AlCuAg [P3m1, no. 156] was studied in EAM (force field), where its bulk modulus B$_0$ equals 120 GPa.

CaCl$_2$ (calcium chloride) [Fm$\bar{3}$m, no. 225] was studied in PET-OMAD-S (machine-learned potential), where its bulk modulus B$_0$ equals 43 GPa.

Within MACE-MPA-0 (machine-learned potential), AgMo$_3$ [Pm$\bar{3}$n, no. 223] is found to have a bulk modulus B$_0$ of 270 GPa.

Within PET-OMat-S (machine-learned potential), Hf3ZrN4 [Pm-3m] is found to have a bulk modulus B$_0$ of 252 GPa.

Within PBEsol, AlCuCoTa [P4mm, no. 99] is found to have a bulk modulus B$_0$ of 188 GPa.

Measurements on CdTe (zincblende, F-43m) at ambient pressure find a bulk modulus of 42 GPa. Within PBEsol, sphalerite-type cadmium telluride (at 1 GPa) is found to have a bulk modulus B$_0$ of 46 GPa.

In experiments on SrF2 (Fm-3m), the bulk modulus is 70 GPa (cubic, 293 K, polycrystal average from single-crystal data). cubic strontium fluoride [Fm$\bar{3}$m, no. 225] was studied in PET-OMAD-S (machine-learned potential), where its bulk modulus B$_0$ equals 74 GPa.

Zn$_3$STe$_2$ [I$\bar{4}$m2, no. 119] was studied in PET-OMAD-S (machine-learned potential), where its bulk modulus B$_0$ equals 55 GPa.

ordered Zr$_{0.5}$Ti$_{0.5}$N [P4/mmm, no. 123] was studied in PET-OMAD-S (machine-learned potential), where its bulk modulus B$_0$ equals 256 GPa.

Within PBEsol, Sn$_2$Ni$_3$P$_2$ [R$\bar{3}$m, no. 166] is found to have a bulk modulus B$_0$ of 118 GPa.

LaZn [Pm-3m] (at 4 GPa) was studied in PBEsol, where its bulk modulus B$_0$ equals 69 GPa.

ScInN2 [P3m1] was studied in PBEsol, where its bulk modulus B$_0$ equals 140 GPa.

Within PET-OMAD-S (machine-learned potential), ScInYN3 [P3m1] is found to have a bulk modulus B$_0$ of 176 GPa.

chalcopyrite copper aluminum ditelluride was studied in PBEsol, where its bulk modulus B$_0$ equals 58 GPa.

TaSbS$_2$ [P$\bar{6}$m2, no. 187] was studied in PET-OMat-S (machine-learned potential), where its bulk modulus B$_0$ equals 86 GPa.

Experiment gives FeSi (P213) at ambient pressure a bulk modulus of 178 GPa (X-ray diffraction in a diamond anvil cell). Within PBEsol, epsilon-iron monosilicide (at 8 GPa) is found to have a bulk modulus B$_0$ of 277 GPa.